Within PET-MAD-S 1.6 (machine-learned potential), Ba2PdO3 (Immm, No. 71) is found to have an average volume per atom of 17.5 Å³/atom. Experimentally, it has a volume of 17.39 Å³/atom (diffraction).
Within PBEsol, LuAlO3 (R-3c) is found to have an average volume per atom of 9.7 Å³/atom.
Within PBEsol, rhombohedral lanthanum aluminate is found to have an average volume per atom of 11.0 Å³/atom. In experiments on it, the volume is 11.05 Å³/atom (diffraction).
Within r2SCAN, CoNiAl2 (P2_1, No. 4) is found to have an average volume per atom of 11.9 Å³/atom.
HfZrTi2O8 (P1) was studied in PBE, where its average volume per atom equals 11.0 Å³/atom.
Within PBEsol, ordered HgS0.5Se0.5 (P3m1, No. 156) is found to have an average volume per atom of 27.2 Å³/atom.
Within PBEsol, In3Ga2Al3P3N5 (Cm, No. 8) is found to have an average volume per atom of 15.6 Å³/atom.
Within PET-OMAD-S (machine-learned potential), SnPbSi2Ge4 (I-4, No. 82) is found to have an average volume per atom of 25.1 Å³/atom.
ZrNiSi2 (Pmn21) was studied in SevenNet-l3i5 (machine-learned potential), where its average volume per atom equals 14.6 Å³/atom.
Within PET-OMat-S (machine-learned potential), Fe3Co (Pmma, No. 51) is found to have an average volume per atom of 11.5 Å³/atom.
Within PET-OMat-S (machine-learned potential), MgLuYAl (F-43m, No. 216) is found to have an average volume per atom of 24.1 Å³/atom.
rocksalt tantalum carbide (Fm-3m, No. 225) was studied in PBE, where its average volume per atom equals 11.2 Å³/atom. As measured, it has a volume of 11.04 Å³/atom (diffraction).
Within PBE, titanium dioxide (Pnma, No. 62) is found to have an average volume per atom of 17.0 Å³/atom. In the lab, TiO2 (P42/mnm) shows a volume of 10.38 Å³/atom (diffraction).
Within PBE, ordered Ga0.5Al0.5P (Pmc2_1, No. 26) is found to have an average volume per atom of 20.9 Å³/atom.
Te2Se (P1, No. 1) was studied in vdW-DF-cx, where its average volume per atom equals 30.1 Å³/atom.
Sr4MgZnN4 (Cmmm) was studied in SCAN, where its average volume per atom equals 19.5 Å³/atom.
Zr6NiTe2 (P-62m) was studied in PBE, where its average volume per atom equals 21.3 Å³/atom.
Within r2SCAN, NaBiSO (I4_1md, No. 109) is found to have an average volume per atom of 19.1 Å³/atom.
Fe2Ni (P-3m1) was studied in MACE-MPA-0 (machine-learned potential), where its average volume per atom equals 11.6 Å³/atom.
Within LDA, germanium monoxide (P4/nmm, No. 129) is found to have an average volume per atom of 13.1 Å³/atom.
Within PBE, Mg2Zn3CdO6 (Cm, No. 8) is found to have an average volume per atom of 13.0 Å³/atom.
K2MgMnF6 (C2/m, No. 12) was studied in PBE, where its average volume per atom equals 14.4 Å³/atom.
yttrium orthoaluminate (R-3, No. 148) was studied in MACE-MPA-0 (machine-learned potential), where its average volume per atom equals 11.6 Å³/atom. Measurements on YAlO3 (P63/mmc) find a volume of 12.34 Å³/atom (diffraction).
SrCa2PbO (P4/mmm, No. 123) was studied in WC, where its average volume per atom equals 23.8 Å³/atom.